Computed values

Crystal, Symmetry, System, Functional, Result, experiment
TbRu₂B₂, #139, -0.5% uniaxial strain along [110], DFT-PBEsol, lattice parameter a 3.872 Å; unit-cell edge length c 9.211 Å; calculated density 9.205 g/cm^3; average nearest-neighbor distance 2.293 Å; shortest Tb–X distance (X in the first shell) 3.008 Å; largest Tb–ligand distance in the first coordination shell 3.153 Å, -
palladinite (palladium oxide), -, +1% uniaxial strain along [001], DFT (r2SCAN), lattice parameter a 3.041 Å; unit-cell edge length c 5.427 Å; calculated density 8.098 g/cm^3; average nearest-neighbor distance 2.038 Å; shortest O–X distance (X in the first shell) 2.038 Å; largest O–ligand distance in the first coordination shell 2.038 Å, "unstrained PdO (tetragonal, P42/mmc): a = 3.028, c = 5.348 Å (powder, secondary phase in LaFe0.65Co0.3Pd0.05O3 catalyst, XRD Rietveld refinement), density = 8.3 g/cm³ (298 K)"
VNi₂Ag, #123, -, DFT (r2SCAN), lattice parameter a 2.656 Å; unit-cell edge length c 7.230 Å; calculated density 8.992 g/cm^3; average nearest-neighbor distance 2.531 Å, -
YRuO3, Pnma, -, DFT-PBEsol, lattice parameter a 5.818 Å; b 7.496 Å; unit-cell edge length c 5.119 Å; calculated density 7.081 g/cm^3; average nearest-neighbor distance 2.069 Å; shortest Ru–X distance (X in the first shell) 2.016 Å, "a = 5.825, b = 7.554, c = 5.209 Å (300 K, synchrotron X-ray powder refinement, on the paper's own axes)"
Zn6TiO8, Fm-3m, +0.75% uniaxial strain along [111], DFT (r2SCAN), lattice parameter a 8.534 Å; calculated density 6.073 g/cm^3; average nearest-neighbor distance 2.053 Å; shortest Ti–X distance (X in the first shell) 1.966 Å; largest Ti–ligand distance in the first coordination shell 1.966 Å; mean transverse strain ε_trans -0.221 %, -
Ta₂Pb, #139, -, DFT (r2SCAN), lattice parameter a 3.578 Å; unit-cell edge length c 9.264 Å; calculated density 15.94 g/cm^3; average nearest-neighbor distance 2.911 Å, -
HfAuCu₄, #216, -, DFT (r2SCAN), lattice parameter a 6.889 Å; calculated density 12.79 g/cm^3; average nearest-neighbor distance 2.573 Å, -
ordered Sn₀.₇₅Ge₀.₂₅O₂, #115, -2% biaxial strain in the (110) plane, DFT (r2SCAN), lattice parameter a 3.938 Å; unit-cell edge length c 9.747 Å; calculated density 6.120 g/cm^3; average nearest-neighbor distance 1.973 Å; shortest Sn–X distance (X in the first shell) 2.027 Å; largest Sn–ligand distance in the first coordination shell 2.078 Å, -
LiScAuAl, #216, -, DFT (r2SCAN), lattice parameter a 6.403 Å; calculated density 6.981 g/cm^3; average nearest-neighbor distance 2.772 Å, -
ordered In₀.₇₅Ga₀.₂₅Sb₀.₂₅As₀.₇₅, #160, -, DFT (r2SCAN), lattice parameter a 4.324 Å; unit-cell edge length c 42.37 Å; calculated density 5.523 g/cm^3; average nearest-neighbor distance 2.599 Å, -
Ta₃Au, #65, -, DFT (r2SCAN), lattice parameter a 3.498 Å; b 4.432 Å; unit-cell edge length c 9.156 Å; calculated density 17.31 g/cm^3; average nearest-neighbor distance 2.823 Å, -
tetragonal strontium hafnate, -, -, DFT (r2SCAN), lattice parameter a 5.743 Å; unit-cell edge length c 8.294 Å; calculated density 7.628 g/cm^3; average nearest-neighbor distance 2.183 Å; shortest Hf–X distance (X in the first shell) 2.074 Å; largest Hf–ligand distance in the first coordination shell 2.077 Å, "SrHfO3 (orthorhombic perovskite, Pnma): density = 7.6 g/cm³"
CrB-type yttrium monosilicide, -, -, DFT (r2SCAN), lattice parameter a 4.285 Å; b 10.57 Å; unit-cell edge length c 3.836 Å; calculated density 4.472 g/cm^3; average nearest-neighbor distance 2.726 Å, "a = 4.25 Å (on the paper's own axes), density = 4.53 g/cm³ (X-ray)"
Rb₂Cd₂OSe₂, #12, -, DFT (r2SCAN), lattice parameter a 13.21 Å; b 4.299 Å; unit-cell edge length c 7.855 Å; calculated density 4.961 g/cm^3; average nearest-neighbor distance 2.523 Å; conventional unit cell angle β 121.2 deg, -
GaP, P63/mmc, at 2 GPa, DFT (r2SCAN), lattice parameter a 3.575 Å; unit-cell edge length c 5.992 Å; calculated density 5.042 g/cm^3; average nearest-neighbor distance 2.550 Å; average of the 6 shortest interatomic distances from the Ga site 2.550 Å, "GaP (zincblende, F-43m) at ambient pressure: density = 4.13 g/cm³ (300 K)"
tin disulfide, #166, -, r²SCAN+rVV10, lattice parameter a 3.661 Å; unit-cell edge length c 18.07 Å; calculated density 4.342 g/cm^3; average nearest-neighbor distance 2.570 Å; mean separation ⟨d⟩ between sulfur and its 3 closest neighbors 2.570 Å, SnS2 (α): density = 4.5 g/cm³
InSnSb, P63mc, -1.2% uniaxial strain along [0001], DFT (r2SCAN), lattice parameter a 4.326 Å; unit-cell edge length c 11.04 Å; calculated density 6.594 g/cm^3; average nearest-neighbor distance 3.045 Å; shortest In–X distance (X in the first shell) 3.123 Å; largest In–ligand distance in the first coordination shell 3.183 Å, -
Sc9Hf2Zr, Immm, -, DFT (r2SCAN), lattice parameter a 4.598 Å; b 9.041 Å; unit-cell edge length c 13.81 Å; calculated density 4.932 g/cm^3; average nearest-neighbor distance 3.217 Å; shortest Hf–X distance (X in the first shell) 3.221 Å, -
BaLaCuO₄, #107, +3% biaxial strain in the (001) plane, DFT (r2SCAN), lattice parameter a 4.027 Å; unit-cell edge length c 12.42 Å; calculated density 6.657 g/cm^3; average nearest-neighbor distance 2.135 Å; shortest Cu–X distance (X in the first shell) 1.941 Å; perpendicular strain ε⊥ along the (001) normal -3.224 %, -
moissanite-6H (silicon carbide), -, +2% biaxial strain in the (11-20) plane, DFT (r2SCAN), lattice parameter a 3.121 Å; unit-cell edge length c 15.41 Å; calculated density 3.114 g/cm^3; average nearest-neighbor distance 1.897 Å; shortest Si–X distance (X in the first shell) 1.897 Å; largest Si–ligand distance in the first coordination shell 1.927 Å, "unstrained SiC (6H, P63mc): a = 3.081, c = 15.117 Å (297 K, Debye-Scherrer), density = 3210 kg/m³ (300 K)"
Rb₂Li₂ThO₄, #12, +0.75% biaxial strain in the (010) plane, DFT (r2SCAN), lattice parameter a 12.88 Å; b 3.616 Å; unit-cell edge length c 6.787 Å; calculated density 5.429 g/cm^3; average nearest-neighbor distance 2.228 Å; shortest O–X distance (X in the first shell) 1.945 Å, -
AuCuIn₂O₄, #187, at 4 GPa, DFT (r2SCAN), lattice parameter a 3.271 Å; unit-cell edge length c 11.93 Å; calculated density 8.328 g/cm^3; average nearest-neighbor distance 1.986 Å, -
Cs₄IrO₄, #12, -, DFT (r2SCAN), lattice parameter a 10.44 Å; b 6.726 Å; unit-cell edge length c 6.739 Å; calculated density 5.853 g/cm^3; average nearest-neighbor distance 2.393 Å; conventional unit cell angle β 109.1 deg, "b = 6.716, c = 6.604 Å (single crystal, X-ray diffraction, on the paper's own axes)"
Ac₂NSeI, #12, -, DFT (r2SCAN), lattice parameter a 16.65 Å; b 4.297 Å; unit-cell edge length c 9.996 Å; calculated density 6.987 g/cm^3; average nearest-neighbor distance 2.824 Å; conventional unit cell angle β 116.4 deg, -
RbK₂LaBr₆, #146, -0.5% biaxial strain in the (0001) plane, DFT (r2SCAN), lattice parameter a 8.176 Å; unit-cell edge length c 21.58 Å; calculated density 3.118 g/cm^3; average nearest-neighbor distance 3.059 Å; shortest Rb–X distance (X in the first shell) 3.355 Å; largest Rb–ligand distance in the first coordination shell 3.494 Å, -
RbKF2, R-3m, -, hybrid DFT (HSE06), lattice parameter a 3.909 Å; unit-cell edge length c 19.20 Å; calculated density 3.186 g/cm^3; average nearest-neighbor distance 2.743 Å, -
CoIn₂, #123, -, DFT (r2SCAN), lattice parameter a 4.453 Å; unit-cell edge length c 2.900 Å; calculated density 8.332 g/cm^3; average nearest-neighbor distance 2.657 Å, "CoIn2 (CuMg2 type, Fddd): density = 8.68 g/cm³"
lead hafnate, #160, at 10 GPa, hybrid DFT (HSE06), lattice parameter a 5.734 Å; unit-cell edge length c 7.060 Å; calculated density 10.75 g/cm^3; average nearest-neighbor distance 2.084 Å; ΔV/V0 -5.757 %, -
MgLaRh₄, #216, -, DFT (r2SCAN), lattice parameter a 7.497 Å; calculated density 9.061 g/cm^3; average nearest-neighbor distance 2.794 Å, -
lead dioxide, #87, -, hybrid DFT (HSE06), lattice parameter a 11.17 Å; unit-cell edge length c 3.349 Å; calculated density 7.609 g/cm^3; average nearest-neighbor distance 2.153 Å; shortest Pb–X distance (X in the first shell) 2.147 Å; largest Pb–ligand distance in the first coordination shell 2.211 Å, PbO2 (P42/mnm): density = 9.3 g/cm³
VCrIr₃Mn₃, #187, -, DFT-PBEsol, lattice parameter a 5.246 Å; unit-cell edge length c 4.116 Å; calculated density 14.29 g/cm^3; average nearest-neighbor distance 2.535 Å; shortest Cr–X distance (X in the first shell) 2.514 Å; largest Cr–ligand distance in the first coordination shell 2.623 Å, -
ordered Zn₀.₅Hg₀.₅Te, #156, +1.5% biaxial strain in the (11-20) plane, DFT (r2SCAN), lattice parameter a 4.504 Å; unit-cell edge length c 15.02 Å; calculated density 6.653 g/cm^3; average nearest-neighbor distance 2.736 Å; shortest Hg–X distance (X in the first shell) 2.821 Å; largest Hg–ligand distance in the first coordination shell 2.847 Å, -